When monoclinic InS (indium monosulfide) (C2/m) is calculated with optB88-vdW, the calculated band gap is 0.67 eV. Measurements on InS (Pnnm) find a band gap of 1.9 eV (single crystal, 300 K, optical measurements). We ran HISS on monoclinic Cs2TiF4Cl2 (C2/m) (at 1 GPa) and found that its calculated band gap is 5.63 eV. We ran HISS on rhombohedral CuInSiGeO6 (R3) (remark: doubtful) and found that its calculated band gap is 2.48 eV. When MgZn3S2Te2 (R3m) is calculated with hybrid DFT (HSE06), the calculated band gap is 1.42 eV. When tetragonal BeAg2GeS4 (I-4) is calculated with DD-r2SCANH, the calculated band gap is 2.97 eV. We ran HISS+SOC on chalcopyrite CuBSe2 (-4.5% equibiaxial strain in (100)) and found that its calculated band gap is 2.33 eV. When orthorhombic BaMgCdGe2 (F222) is calculated with hybrid DFT (HSE06), the calculated band gap is 0.00 eV. We ran hybrid DFT (HSE06) on tetragonal AgHg2AlTe4 (I-42m) and found that its calculated band gap is 0.91 eV. We ran SCAN on rhombohedral ordered In0.8Ga0.2P0.6As0.4 (R3m) and found that its calculated band gap is 0.19 eV. We ran DFT (r2SCAN) on rhombohedral ordered Sn2.5Si0.5Pb2 (R3m) and found that its calculated band gap is 0.00 eV. When orthorhombic MgScZnGa (Pmmm) is calculated with SCAN+rVV10, the calculated band gap is 0.00 eV. When rock-salt CsF (Fm-3m) is calculated with DFT (r2SCAN), the calculated band gap is 6.11 eV. Measurements on it find a band gap of 9.9 eV (rocksalt). We ran DFT-PBEsol on tetragonal Al6PAs5 (P-4m2) (at 3 GPa) and found that its calculated band gap is 1.18 eV. We ran rVV10 on MoSSe (Cm) (+2.25% biaxial strain in the (100) plane) and found that its calculated band gap is 0.52 eV. In the lab, MoSSe (P3m1) shows an optical gap of 1.78 eV (film, 1 layer, 0 K, photoluminescence of the neutral exciton). We ran r2SCAN+D3(BJ) on monoclinic ordered TiPtS1.5Se2.5 (Pm) (uniaxially strained by +2.25% along [001], zero transverse strain) (remark: doubtful: so small a gap may close between the k-points) and found that its calculated band gap is 0.04 eV. We ran hybrid DFT (HSE06) on TaSi2C3 (P3m1) and found that its calculated band gap is 0.00 eV.